Simulation summary

[PBEsol] LaRhGe3 in #42, neutral germanium-site vacancy (VGe) (4-fold site), biaxial ε∥ = +1.2%, (110) plane in the ordered lattice's basis, cell size 25 atoms, μi at pure-element values: formation energy E_f = 2.23 eV
[PET-OMat-S (machine-learned potential)] orthorhombic ZnSb(001) surface, 4.0 Å slab: surface formation energy = 0.29 J/m²
[LDA] bcc W: mean atomic volume = 15.4 Å³ per atom [expt.: volume 15.85 Å³/atom (298 K, diffraction)]
[PBEsol] BaSrTiSnO6 in Pmmm: hole effective mass (harmonic mean over directions) = 1.068 mₑ
[PBEsol] CdO, film, in (001) orientation,, ca. 7 Å thick, outermost cadmium exchanged for magnesium: ionisation energy = 4.80 eV
[HSE06] zinc-blende CdSe(110) surface, 12.9 Å slab: EA = 4.14 eV [expt.: CdSe (wurtzite, P63mc): electron affinity 4.95 eV (300 K)]
[PBE] PtNiGeSi, film, in (010) orientation,, ≈12-Å-thick layer: density of states at the Fermi level = 0.529 states/eV per atom
[LDA] Ba6SiGeO10 in #121 (remark: doubtful: it includes the strain energy of another functional's geometry): mixing enthalpy with respect to I4/mcm Ba3GeO5 and I4/mcm Ba3SiO5 = 2.349 meV per atom
[SevenNet-l3i5 (machine-learned potential)] InGa5As2PSb3 in Cm: mean atomic volume = 26.8 Å³ per atom
[LDA+SOC] AlCu, film, in (11-20) orientation,, ca. 10 Å thick, outermost aluminum exchanged for tin: electron work function = 4.53 eV
[PET-OMAD-S (machine-learned potential)] niggliite (PtSn), neutral tin-site vacancy (VSn), 32-atom host supercell, Sn-rich regime: formation energy E_f = 2.73 eV
[PBEsol] Sn in Ia-3, (110) surface, 11.2 Å film, hydrogen-capped: z_max − z_min of the non-H nuclei in the slab = 10.76 Å, shortest distance between non-H atoms = 2.786 Å
[PBEsol] ordered Hf0.5Zr0.5C in #123 (remark: doubtful: it includes the strain energy of another functional's geometry): ΔHf = -0.97 eV atom⁻¹
[PET-OMAD-S (machine-learned potential)] ordered In0.5Ga0.5N in #115, lead substituting for indium (PbIn), ε_biaxial = -0.5%, strain plane (001) in the ordered-cell basis, doping level 1/8: substitution energy = 1.84 eV
[revPBE] TiGeO4 in Cmmm, (010) surface, 16.3 Å film (remark: doubtful: it includes the strain energy of another functional's geometry): surface formation energy = 0.68 J/m²
[PBE] SnGe2SeTe2 in P3m1, (11-20) surface, 4.2 Å film: ionisation energy = 4.77 eV